First-principles data

We ran rev-vdW-DF2 on BiAlSb$_2$Te$_6$ [R3m] and found that its near-Fermi-level density of states (DOS, window half-width ≈ 0.2 eV) is 0.057 states/eV per atom.
We ran HSE06@PBE on Mg2Cd3ZnTe6 [C222] (-0.5% uniaxial strain along [100]) and found that its calculated smallest direct gap is 1.990 eV.
We ran LDA on Na$_2$TaNbO$_6$ [R3] and found that its formation enthalpy is -2.94 eV atom⁻¹.
We ran revPBE on Nb [Fm-3m] (remark: doubtful: it includes the strain energy of another functional's geometry) and found that its energy relative to bcc is 315.1 meV/atom.
We ran PBEsol on Hf$_3$ZrO$_8$ [Pmm2] (ε$_{biax}$ = -1.6% in the (100) plane) (remark: doubtful) and found that its hole effective mass (harmonic mean over directions) is 1.462 mₑ.
We ran PBE on a sheet of InTe (-2% biaxial strain in its plane) and found that its strain energy is 6.141 meV/atom and its mean in-plane 2D stress (positive = tensile) is -1.146 N/m.
We ran r2SCAN on AlB2-type HfB$_2$ (+1.6% [0001] uniaxial strain, lateral dimensions fixed) and found that its near-Fermi-level density of states (DOS, window half-width ≈ 0.2 eV) is 0.097 states/eV per atom, its strain energy is 3.495 meV/atom and its uniaxial tensile stress (negative in compression) is 7.214 GPa.
When SnHgSeTe [Pmm2] is calculated with PBEsol, the transverse wave speed c$_T$ in a polycrystalline solid is 1.442 km s⁻¹ and the θ$_D$^el is 159.2 K.
We ran PBE on Zn3P2 [Ia-3] (+3% biaxial strain in the (001) plane) and found that its ρ is 4.428 g cm⁻³, its average nearest-neighbour interatomic distance is 2.396 Å, its smallest first-neighbour distance of zinc is 2.375 Å, its maximum first-shell Zn–neighbour separation r$_{max}$ is 2.782 Å and its perpendicular strain ε$_⊥$ along the (001) normal is -3.036 %. Experiment gives unstrained Zn3P2 (P42/nmc) a density of 4.55 g/cm³ (288 to 298 K).
When GeAl$_2$ [P$\bar{3}$m1] is calculated with PBEsol, the near-Fermi-level density of states (DOS, window half-width ≈ 0.2 eV) is 0.425 states/eV per atom.
When InGaSeTe [P4/mbm] is calculated with PW91 (remark: doubtful: it includes the strain energy of another functional's geometry), the total-energy difference E − E(ordered Fmmm) is -6.041 meV/atom.
When Hf$_2$SnGeO$_8$ [P2/m] is calculated with PBEsol, the electron effective mass is 0.35 mₑ.
We ran PBE on SnGe7 [Cm] (+4.5% shear strain between [010] and [100]) and found that its average nearest-neighbour interatomic distance is 2.511 Å, its smallest first-neighbour distance of germanium is 2.473 Å and its maximum first-shell Ge–neighbour separation r$_{max}$ is 2.668 Å.
We ran LDA on Ge$_4$SSe$_3$ [Pm] (remark: doubtful) and found that its hole effective mass (harmonic mean over directions) is 0.558 mₑ.
We ran SCAN on PbAl$_2$ZrO$_6$ [R32] and found that its electron effective mass is 1.29 mₑ.
We ran PBE on Sb$_3$Ga$_4$As$_7$ [R3m] (remark: doubtful: the cells may differ in a second way, such as a distortion that only some of them made, so their differences needn't come from the stated change) and found that its average volume per atom is 25.3 Å^3/atom.
We ran PBEsol on FeCo$_2$ [C2/m] (ε$_{biax}$ = +3% in the (001) plane) and found that its unit cell dimension a is 8.399 Å, its length of lattice vector b is 2.538 Å, its lattice parameter c is 6.770 Å, its ρ is 8.816 g cm⁻³, its average nearest-neighbour interatomic distance is 2.423 Å and its smallest first-neighbour distance of iron is 2.453 Å.
We ran MACE-MPA-0 (machine-learned potential) on Ba$_3$HfTiO$_7$ [I4mm] and found that its formation enthalpy is -3.27 eV atom⁻¹.
We ran PBEsol on Sc$_3$AlN$_4$ [C2/m] (ε$_{biax}$ = -2.4% in the (001) plane) (remark: doubtful: the gap is so narrow that the bands may be crossed or inverted) and found that its calculated electronic band gap is 0.11 eV.
We ran LDA on MgZnO2 [Pmc21] and found that its calculated electronic band gap is 1.80 eV. Experiment gives MgZnO2 (alloy, P63mc) a band gap of 4.5 eV (film).
When cubic CsNbO$_3$ is calculated with PBEsol, the average volume per atom is 13.7 Å^3/atom. Experiment gives CsNbO3 (P21/c) a volume of 18.67 Å³/atom (diffraction).
We ran PBEsol on GaB2N3 [Imm2] and found that its Voigt–Reuss–Hill shear modulus is 228.7 GPa, its Hill-averaged Young's modulus is 547.0 GPa, its ν$_{VRH}$ is 0.196, its hardness (Vickers, empirical estimate) is 34.53 GPa and its aggregate compressional wave velocity V$_P$ is 11.02 km s⁻¹.
We ran PET-MAD-S 1.6 (machine-learned potential) on beta-Sn$_3$N$_4$ [P6$_3$/m] (remark: without LO-TO splitting) and found that its highest optical phonon frequency at Γ is 756 cm⁻¹.
When Sr$_3$MnNiO$_6$ [C2/c] is calculated with r2SCAN, the magnetic moment per atom is 0.45 Bohr magnetons per atom.